Simulation summary

| formula | space group | case | method | remark | volume per atom [Å3/atom] | observed |
|---|---|---|---|---|---|---|
| tin (Sn) | Cmcm, no. 63 | biaxially strained by +1.5% in the (001) plane | GFN1-xTB (tight binding) | - | 37.7 | unstrained Sn (I41/amd): volume 27.06 Å³/atom (298 K, diffraction) |
| SnCr₂Ag₂S₆ | C2/m, no. 12 | ordered, space group C2/m, 33% unlike pairs | MACE-MPA-0 (machine-learned potential) | doubtful: the cells may differ in a second way, such as a distortion that only some of them made, so their differences needn't come from the stated change | 21.1 | - |
| SnTiMg₄O₈ | P-1, no. 2 | - | PET-OMat-S (machine-learned potential) | - | 12.6 | - |
| Zr3As4 | I-43d | -1.6% uniaxial strain along [001] | SevenNet-0 (machine-learned potential) | - | 19.6 | - |
| Ni₆Pd₂CoFe₃ | P4mm, no. 99 | - | PBEsol | - | 11.4 | - |
| Gd₃Al₅O₁₂ garnet | - | - | PBEsol | - | 11.0 | - |
| Bi₃FeRh₄La₂ | P-4m2, no. 115 | - | N12 | not the ground state | 21.5 | - |
| AlTi₂BaO₆ | Cm, no. 8 | uniaxial strain ∥ [001]: -2% | MACE-MPA-0 (machine-learned potential) | - | 11.3 | - |
| CH3Cl | P21/c | at 4 GPa | MACE-MPA-0+D3(BJ) (machine-learned potential) | - | 10.4 | - |
| Al₂MgCo₄Mn | Pmmm, no. 47 | - | r2SCAN | doubtful | 12.0 | - |
| ZnRu₃Mn₂ | P-3m1, no. 164 | - | BEEF-vdW | - | 13.5 | - |
| Co₃Ba₂Sb₂O₂ | I4/mmm, no. 139 | - | PET-OMat-S (machine-learned potential) | doubtful: it relaxed to a cell whose proportions differ from the given one's by over 8% | 20.2 | - |
| Hf5In | Cmmm | - | r2SCAN | - | 21.9 | - |
| Zn₂Hg₄S₃Te₃ | P3m1, no. 156 | at 3 gigapascals | PET-MAD-S 1.6 (machine-learned potential) | - | 26.8 | - |
| Zr₃W₂C₅ | R-3m, no. 166 | - | r2SCAN | - | 11.9 | - |
| Ta₃Hf₃Si₄ | Amm2, no. 38 | uniaxial strain ∥ [100]: -2% | r2SCAN | - | 16.5 | - |